Simulation summary

Compound, Space group, Case, Functional, Remark, Result, experiment
CoGe4, P3_121, constrained to the RuGe4 lattice, DFT-r2SCAN, -, C33 159.6 GPa; C44 47.93 GPa; Poisson's ratio (Hill) 0.189; longitudinal wave speed c_L in a polycrystal 4.532 km/s; polycrystalline shear wave velocity 2.806 km/s; Debye temperature from elastic constants 355.4 K, -
Bi3S4, R-3m, -, r2SCAN+D3(BJ), -, electronic DOS in a window of about ±0.2 eV centered on the Fermi energy 0.335 states/eV per atom, -
Li4Ag, I4/m, constrained to the Au4Ag lattice, SOGGA, -, electronic DOS in a window of about ±0.2 eV centered on the Fermi energy 0.394 states/eV per atom, -
MnCr3Te4, P-42m, -, DFT-r2SCAN, -, electronic DOS in a window of about ±0.2 eV centered on the Fermi energy 0.858 states/eV per atom; spin polarization near the Fermi level 13.62 %; maximum site-projected spin moment 4.180 μ_B; local orbital moment on the most magnetic species 0.021 μ_B, -
Mg2CrTaN4, P2/m, -, DFT-HSE06, -, calculated band gap 1.65 eV, -
ScPdLiAl, I-4m2, -, MACE-MPA-0 (machine-learned potential), -, longitudinal wave speed c_L in a polycrystal 5.421 km/s; polycrystalline shear wave velocity 3.031 km/s; Debye temperature from elastic constants 397.5 K, -
Hg3Zn3Se4Te2, P3m1, -1.5% uniaxial strain along [0001], DFT-r2SCAN, -, "energy difference ΔE with respect to the unstrained lattice 1.479 meV atom⁻¹; σ (uniaxial, tension positive) -1.093 GPa", -
Hf5C4O, R-3m, "under uniaxial strain of -3% in the [11-20] direction, other dimensions fixed", DFT-PBEsol, -, "electronic DOS in a window of about ±0.2 eV centered on the Fermi energy 0.268 states/eV per atom; energy difference ΔE with respect to the unstrained lattice 17.21 meV atom⁻¹; σ (uniaxial, tension positive) -15.56 GPa", -
NiCu3InBi, P3m1, -, PET-OMat-S (machine-learned potential), doubtful: it relaxed to a cell whose proportions differ from the given one's by over 8%, volume 16.7 A^3/atom, -
Zr2Ti3Ge4, P21/c, at 2 GPa, DFT-PBEsol, -, volume 16.4 A^3/atom, -
LaAlSe3, Pm-3m, -, SevenNet-l3i5 (machine-learned potential), -, E_form -1.16 eV per atom, -
Co5Al, P-62m, +1% biaxial strain in the (0001) plane, DFT (LDA), -, electronic DOS in a window of about ±0.2 eV centered on the Fermi energy 1.279 states/eV per atom; spin polarization near the Fermi level -59.01 %; maximum site-projected spin moment 1.343 μ_B; energy difference ΔE with respect to the unstrained lattice 2.756 meV atom⁻¹; mean in-plane stress (negative in compression) 4.656 GPa, -
Sn3Pb3S2Te4, Pm, uniaxial [100] strain of -0.5%, DFT-HSE06, -, calculated smallest valence-to-conduction band gap at the same k-point 0.338 eV, -
FeAu, Pm-3m, -, DFT-PBEsol, not the ground state, volume 14.5 A^3/atom, -
Li5PO5, C2/m, -, DFT-HSE06, -, electron effective mass m* 0.79 m_0, -
Pt4Au2InGa, P4/mmm, -, PET-MAD-S 1.6 (machine-learned potential), -, bulk modulus B_0 158 GPa, -
Ti6AlGa2N3, C2/m, -, DFT-PBEsol, -, E_form -1.27 eV per atom, -
Cr3Al2B2, Cmmm, -, DFT-r2SCAN, not the ground state, volume 10.6 A^3/atom, -
Ni2AgSn6, C2/m, -, DFT (LDA), -, electronic DOS in a window of about ±0.2 eV centered on the Fermi energy 0.452 states/eV per atom, -
uranium oxysulphide, P4/nmm, -, DFT-PBEsol, -, bulk modulus B_0 141 GPa, -
MgFeCl6, R-3, spins ferromagnetic, DFT-HSE06, -, maximum site-projected spin moment 2.286 μ_B, -
C24H20ClNO2S2, P-1, -, rVV10, -, unit-cell edge length a 9.154 Å; length of lattice vector b 9.508 Å; c-axis lattice parameter 13.11 Å; calculated density 1.437 g/cc; avg. NN distance r_NN 1.197 Å, "a = 9.198, b = 9.549, c = 13.271 Å (single crystal, 150 K, single-crystal X-ray diffraction, on the paper's own axes)"
In4N2PAs, Pmm2, -, DFT-PBEsol, -, volume 20.6 A^3/atom, -
Sn2ZrO4, P4_2/mbc, -, MACE-MPA-0 (machine-learned potential), -, C44 20.55 GPa; Poisson's ratio (Hill) 0.366, -